| Compound | Space group | Method | Remark | E_form [eV/atom] | expt. |
|---|---|---|---|---|---|
| antifluorite Rb2O | Fm-3m | DFT (r2SCAN) | - | -1.03 | formation enthalpy = -82.9 kcal/mol (298 K) |
| orthorhombic BiNbO4 | - | DFT-LDA | - | -2.42 | - |
| α-Na2B4O7 | - | PBE0 | - | -2.46 | formation enthalpy = -786.6 kcal/mol (298 K, crystalline) |
| orthoferrite YbFeO3 | - | r2SCAN+D4 | - | -2.63 | - |
| CsDyZnTe3 | Cmcm | r2SCAN+D4 | - | -1.30 | - |
| FeOCl | Pmmn | BEEF-vdW | - | -1.14 | formation enthalpy = -411 kJ/mol (powder, 298.15 K, HCl solution calorimetry) |
| AlI3 | P21/c | PBE0 | - | -0.80 | formation enthalpy = -313.8 kJ/mol (298 K) |
| c-BP | - | DFT (PBE) | - | -0.43 | formation enthalpy = -27.6 kcal/mol (cubic, 298 K) |
| Yb2Ni12P7 | P-6 | revPBE | - | -0.70 | - |
| reedmergnerite (NaSi3BO8) | - | BLYP | - | -2.71 | - |
| Cs2CdGe3Se8 | P212121 | revPBE | it relaxed far from the starting structure | -0.64 | - |
| Heusler Ru2HfSn | Fm-3m | DFT (PBEsol) | - | -0.62 | - |
| GdCd4O(BO3)3 | Cm | r2SCAN+D4 | - | -2.26 | - |
| Sr2CuO2Cl2 | I4/mmm | B3LYP | - | -2.31 | - |
| rhombohedral V2O3 | - | revTPSS | - | -2.33 | formation enthalpy = -296 kcal/mol (298 K) |
| LiYbW2O8 | P2/c | r2SCAN, corrected for spin-orbit coupling | - | -2.65 | - |
| Ni2TiIn | Fm-3m | optB86b-vdW | - | -0.37 | formation enthalpy = -114 kJ/mol (298 K, direct reaction calorimetry) |
| UB4 | P4/mbm | vdW-DF2 | - | -0.51 | formation enthalpy = -245.7 kJ/mol (298 K) |
| Gd3Ga5O12 | Ia-3d | vdW-DF3-opt2 | - | -2.69 | - |
| H3PO4 | P21/c | BEEF-vdW | - | -1.46 | formation enthalpy = -1279 kJ/mol (monoclinic) |
| IrSb3 | Im-3 | SCAN | - | -0.43 | formation enthalpy = -182 kJ/mol (powder, high-temperature direct synthesis calorimetry) |
| MnI2 | P-3m1 | DFT (PBEsol) | - | -0.33 | formation enthalpy = -59.3 kcal/mol (298 K) |
| CsTi3Bi5 | P6/mmm | HSE06, corrected for spin-orbit coupling | - | -0.34 | - |
| USi3 | Pm-3m | vdW-DF-cx | - | -0.41 | formation enthalpy = -130.6 kJ/mol (298 K) |